DFT results

At the DFT-HSE06 level, MgBi2HfO6 (#146) shows a calculated band gap of 4.4 eV.

According to r²SCAN+D3(BJ), 1T-HfS2 (#164) ((0001) in-plane biaxial strain of +1.5%, no out-of-plane cell relaxation) has a ⟨d_NN⟩ of 2.547 Å, a shortest Hf–neighbor distance in the first coordination shell of 2.547 Å and a longest Hf bond length in the first coordination shell of 2.547 Å.

At the DFT-r2SCAN level, BaMoO4 (#63) (remark: without LO-TO splitting) shows a top zone-centre optical mode of 917 1/cm. Experimentally, BaMoO4 (I41/a) has a highest zone-centre phonon of 892 cm⁻¹ (spontaneous Raman).

At the TASK level, Al2PNbO8 (#65) shows a directional harmonic mean hole mass ⟨1/m_h*⟩⁻¹ of 1.881 m0.

At the DFT-PBEsol level, BaCaZn2Ge2 (P-3m1) shows a density of electronic states g(E) within roughly 0.2 eV on either side of the Fermi level of 0.197 states/eV per atom, an arithmetic mean of the Voigt and Reuss shear moduli of 36.02 GPa, an E_VRH of 86.80 GPa, a c11 of 125.8 GPa, a c12 of 24.09 GPa and a c13 of 32.66 GPa.

According to RS-DDH, Mg4NbPN6 (#8) has a calculated E_g^dir of 4.039 eV.

At the r²SCAN+SOC level, WMoTeSe3 (Pm) (remark: doubtful: it includes the strain energy of another functional's geometry) shows an E_form of -0.5 eV per atom.

At the DFT-HSE06 level, LaZrNi2Ge2 (#164) shows a density of electronic states g(E) within roughly 0.2 eV on either side of the Fermi level of 0.343 states/eV per atom, an arithmetic mean of the Voigt and Reuss shear moduli of 66.57 GPa, an E_VRH of 167.8 GPa, a c11 of 234.9 GPa, a c12 of 80.83 GPa and a c13 of 62.10 GPa.

According to WC, Mg2SO (#65) (applied [010]–[100] shear of +5.4%) has a calculated band gap of 2.0 eV.

At the PBEsol+DMFT level, VPd2 (#63) (in the unit cell of VCu2) shows a long-time d-shell moment in the paramagnet (maximum over sites) of 0.468 μ_B, a maximum equal-time d-shell moment of 1.971 μ_B and a mass enhancement factor of 1.389.

According to HSEsol, δ-WN (P-6m2) has a calculated band gap of 0.0 eV.

According to PET-OMat-S (machine-learned potential), rock-salt BaO (#225) has a volume per atom of 22 Å3/atom.

According to DFT-PBEsol, Ba3SnS4 (Pmm2) (at 4 GPa) (remark: doubtful) has an ε_s of 18.

At the DFT-HSE06 level, wolframite-type GaTaO4 (P2/c) (+2.4% biaxial strain in the (001) plane) shows a volume per atom of 11 Å3/atom.

At the SCAN level, FeCoNi2 (#123) ((001) biaxial strain, ε = +1%) shows a density of electronic states g(E) within roughly 0.2 eV on either side of the Fermi level of 0.542 states/eV per atom, a ⟨v_F⟩ of 4.337 10⁵ m/s, a spin polarization near the Fermi level of -48.45 % and a highest spin moment of any atom of 3.013 μ_B.

At the DFT-PBEsol level, MgTiN2 (#166) shows a lowest zone-center optical phonon frequency (negative if imaginary) of 41.95 1/cm.